First-principles data

* TaRh₇ in Fm3̄m: OFR2 mean atomic volume 14.0 Å^3/atom
* NbCoMo₄ in Cmm2, +1.6% biaxial strain in the (001) plane: HISS mean atomic volume 15.0 Å^3/atom
* Cr₃VCN in Imm2: r2SCAN meta-GGA mean atomic volume 9.9 Å^3/atom
* NaBiSSe in R3m: DFT (PBEsol) mean atomic volume 24.9 Å^3/atom
* WTi3C4 in I4/mmm: r2SCAN+SOC mean atomic volume 10.1 Å^3/atom
* chalcopyrite CGSe in I4̄2d, at 1 GPa: DFT (PBEsol) mean atomic volume 21.2 Å^3/atom [expt.: CuGaSe2 (I-42d) at ambient pressure: volume 21.76 Å³/atom (293 K, diffraction)]
* MgNi₂Cu₃ in P6/mmm: r2SCAN+rVV10 mean atomic volume 12.9 Å^3/atom
* L12 PdCu3 in Pm-3m, at 3 GPa: r2SCAN-L mean atomic volume 12.5 Å^3/atom [expt.: PdCu3 (Pm-3m) at ambient pressure: volume 12.56 Å³/atom (diffraction)]
* AlInO₂Cl₂ in Pmm2: PBEsol+D3(BJ) mean atomic volume 16.5 Å^3/atom
* FeCoNi₂ in P4/mmm, -1% biaxial strain in the (001) plane: HISS (remark: doubtful: it relaxed to a cell whose proportions differ from the given one's by over 8%) mean atomic volume 11.4 Å^3/atom
* KAlSbH in R3m: r2SCAN meta-GGA mean atomic volume 26.1 Å^3/atom
* Al₄NAs₃ in Amm2: r2SCAN-L mean atomic volume 19.1 Å^3/atom
* BaMgPd2Zn2 in P-3m1, +0.5% biaxial strain in the (11-20) plane: HSE06 hybrid DFT mean atomic volume 22.1 Å^3/atom
* ZrPd₂P₂ in P3̄m1: AM05 mean atomic volume 16.1 Å^3/atom
* WC-type molybdenum mononitride: r2SCAN meta-GGA mean atomic volume 10.1 Å^3/atom [expt.: MoN (P63mc): volume 10.01 Å³/atom (diffraction)]
* SrRuCuSi₂ in I4̄m2: MS2 mean atomic volume 17.2 Å^3/atom
* Ti₂VAu in P4/mmm: r2SCAN meta-GGA mean atomic volume 15.8 Å^3/atom
* RuSi in R-3m: DFT-LDA mean atomic volume 12.1 Å^3/atom
* Sr₄ZnAu in P4/mmm: HISS mean atomic volume 40.8 Å^3/atom
* RbK₃Na₂As₂ in P3m1, -3% uniaxial strain along [11-20]: PET-OMat-S (machine-learned potential) mean atomic volume 34.3 Å^3/atom
* V2Mn in I4/mmm: r2SCAN+rVV10 mean atomic volume 12.0 Å^3/atom
* ZnSiSb₂ in I4̄2d, -0.5% biaxial strain in the (100) plane: SevenNet-0+D3(BJ) (machine-learned potential) mean atomic volume 27.1 Å^3/atom
* GaAl5P6 in Pmm2: DFT (PBEsol) mean atomic volume 20.4 Å^3/atom
* MnFeAl₂ in P4/mmm: MACE-MPA-0 (machine-learned potential) mean atomic volume 12.4 Å^3/atom